[rSCAN] diamond cubic Si (space group Fd-3m): atomic volume = 20.1 Å³ per atom [experimental value: volume 20.02 Å³/atom (298 K, diffraction)]
[r²SCAN] Sn2Ge5C (space group Pm, #6): computed electronic band gap = 0.00 eV
[HSE06@PBE] β-GaSe, ultrathin sheet, layer count 4: computed Eg^dir = 1.872 eV [experimental value: bulk GaSe (P63/mmc): smallest direct gap 1.97 eV (powder, diffuse reflectance)]
[RPBE] intermetallic CoCu2 (space group I4/mmm, #139), (001) face, 22.5 Å thin film: magnetic moment per atom = 0.54 μB/atom